How well do first-principles methods describe Cs2AgNbSe4 (Fddd)?

Volume
- experiment: 34.89 Å³/atom (diffraction)
- calculated, r²SCAN: 36.17 Å³/atom
- calculated, HSEsol: 34.17 Å³/atom
- calculated, PET-MAD-S 1.6 (machine-learned potential): 35.73 Å³/atom
- calculated, r2SCAN+rVV10: 34.45 Å³/atom
- calculated, GGA-PBEsol: 34 Å³/atom
- calculated, GGA-PBE: 37.11 Å³/atom
- calculated, N12: 35.9 Å³/atom
- calculated, rev-vdW-DF2: 35.61 Å³/atom
- calculated, HSE: 36.78 Å³/atom